Calculated properties

Calculations on Mg2PCl (R3m) with RPBE (remark: doubtful: it includes the strain energy of another functional's geometry) yield an E_form of -0.82 eV/atom.
Calculations on perovskite CoSrO₃ with GGA-PBEsol yield an atomic volume of 10.8 Å3/atom. Experimentally, CoSrO3 (Pm-3m) has a volume of 11.23 Å³/atom (diffraction).
With DFT-LDA, we obtain for Si₈Ge₇C (F-43m) (-1% equibiaxial strain in (001)) a D(E) averaged from about 0.4 eV below to about 0.4 eV above EF of 0.083 states/eV per atom, an E_strain of 2.054 meV per atom and an avg. in-plane stress (+ = tension) of -1.738 GPa.
Calculations on a two-dimensional structure of CdSe with GGA-PBEsol yield a nearest-neighbor distance averaged over all atoms of 2.737 Å, a separation of the outermost nuclei along the surface normal of 3.246 Å, a unit-cell edge length a of 3.876 Å and an average of the 3 shortest interatomic distances from the Cd site of 2.771 Å.
With rigid-ion Morse (force field), we obtain for ZnMg₂O₃ (P-3m1) (-1% equibiaxial strain in (0001)) a lowest Γ-point phonon frequency excluding acoustic modes (imaginary reported as negative) of 162.4 cm⁻¹.
With GGA-PBEsol, we obtain for SnGeSi₂O₈ (P1) (+2.4% equibiaxial strain in (001)) a unit-cell edge length a of 5.158 Å, a cell parameter along the b axis of 5.161 Å, a lattice parameter c of 7.271 Å, a crystal density of 3.221 g/cm³, a nearest-neighbor distance averaged over all atoms of 1.683 Å and a minimum distance from O to its nearest neighbors of 1.618 Å.
Calculations on Ta₂SrNaO₆ (Cmmm) with MACE-MPA-0 (machine-learned potential) yield a compression modulus of 160 GPa.
Calculations on rock-salt SnSe (Fm-3m) with GGA-PBE yield an atomic volume of 27.7 Å3/atom. In the lab, SnSe (Fm-3m) shows a volume of 27.27 Å³/atom (diffraction).